According to DFT-PBE, Pb₂Hf₂N₃F₃ in Pmmm, #47 (P = 8 GPa) has a lattice constant a of 4.012 Å, a unit cell dimension b of 4.178 Å, a length of lattice vector c of 8.558 Å, a volumetric mass density of 10.08 g cm⁻³, an avg. NN distance r_NN of 2.230 Å and a shortest Hf–X distance (X in the first shell) of 2.013 Å.

Measurements on unstrained BN (F-43m) find a volume of 5.91 Å³/atom (diffraction). According to GFN1-xTB (tight binding), BN in P-6m2 (-2.4% biaxial strain in the (0001) plane) has an atomic volume of 9 Å³/atom.

At the MS2 level, AgH4SbO4 in P2/m shows a calculated min. direct gap of 1.186 eV.

According to vdW-DF-cx, VSSe in P3m1, #156 has a magnetization M of 0.3 μ_B/atom.

Measurements on unstrained Ge2Sb2Te5 (phase not stated) find a density of 6.15 g/cm³ (approximate). At the DFT-PBEsol level, Ge2Sb2Te5 in Cm (+2% biaxial strain in the (001) plane) shows a lattice constant a of 13.61 Å, a unit cell dimension b of 6.100 Å, a length of lattice vector c of 9.523 Å, a volumetric mass density of 6.170 g cm⁻³, an avg. NN distance r_NN of 2.852 Å and a shortest Ge–X distance (X in the first shell) of 2.752 Å.

According to DFT-PBEsol, Fe2PtNi in Pmmm (on the lattice of Ru2PtNi) has a magnetization M of 1.6 μ_B/atom.

According to DFT (LDA), Hf₄CN in P2/c, #13 (with the lattice vectors of Ti₄CN) has a calculated VBM–CBM gap of 0.0 eV.

At the DFT-PBEsol level, Pt₄Mn₃Al in Im-3m, #229 (remark: not the ground state) shows a lowest optical-branch frequency at the BZ center (negative for an imaginary mode) of 38.88 cm^-1.

According to DFT-PBEsol, In2GaAlP4 in R3m (at 1 GPa) has an atomic volume of 22 Å³/atom.

According to HSE03, MgZnSn2O6 in R3 has a calculated VBM–CBM gap of 3.3 eV.

According to optB86b-vdW, ordered AlSe₀.₇₅S₀.₂₅ in P3m1, #156 (with the lattice vectors of Ga₄Se₃S) has a calculated VBM–CBM gap of 1.1 eV.

At the MACE-MPA-0 (machine-learned potential) level, ordered CuTa₀.₅Nb₀.₅O₃ in R-3, #148 shows a B_0 of 199 GPa.

According to DFT-PBE, Rb₂Sn₂O₃ in R-3m, #166 (+1% biaxial (0001) strain at constant perpendicular cell length) has a strain energy of 1.135 meV per atom and an average in-plane normal stress (+ tensile, − compressive) of 0.892 GPa.

According to DFT-PBEsol, FePtNi in P3m1, #156 (+3% isotropic strain within the (0001) plane) has a mean density of states in a window of roughly ±0.2 eV centred on E_F of 0.951 states/eV per atom, an average Fermi velocity of 3.616 10⁵ m/s, a degree of spin polarisation around E_F of -60.99 %, a max. atomic spin moment m_s of 2.868 μ_B, a strain energy of 28.05 meV per atom and an average in-plane normal stress (+ tensile, − compressive) of 11.32 GPa.

At the DFT-PBE level, ordered Ge₁.₅Si₁.₅N₄ in C2, #5 (-0.5% [100] uniaxial strain) shows a calculated min. direct gap of 2.856 eV.

As measured, Ti2O3 (R-3c) has a volume of 10.44 Å³/atom (diffraction). According to MACE-MPA-0 (machine-learned potential), corundum-type Ti2O3 in R-3c has an atomic volume of 11 Å³/atom.

At the DFT-r2SCAN level, SrPbZr₂O₆ in Pmm2, #25 (remark: doubtful: it includes the strain energy of another functional's geometry) shows an E_f of -3.2 eV per atom.

At the rev-vdW-DF2 level, WHfMo₂S₈ in P-6m2, #187 shows a calculated VBM–CBM gap of 0.0 eV.

At the PBE+D3(BJ) level, ordered Mg₀.₅Zn₀.₅O in Pmn2₁, #31 (-1.5% [001] uniaxial strain) shows an atomic volume of 12 Å³/atom.

According to DFT-PBE, FeCo₂Ni in P-6m2, #187 has a magnetization M of 1.6 μ_B/atom.

At the DFT-PBE level, ordered Ga₀.₇₅Al₀.₂₅P₀.₂₅As₀.₇₅ in Cm, #8 shows an atomic volume of 23 Å³/atom.

According to MACE-MPA-0 (machine-learned potential), Ti₂WNiSi₄ in Pm, #6 has a B_0 of 180 GPa.

At the DFT-PBE level, AgSn in Pm-3m, #221 shows an atomic volume of 23 Å³/atom.

At the DFT-PBEsol level, ordered Ge₀.₅Si₀.₅C in Pmm2, #25 shows a lattice constant a of 2.558 Å, a unit cell dimension b of 3.437 Å, a volumetric mass density of 4.455 g cm⁻³ and an avg. NN distance r_NN of 1.775 Å.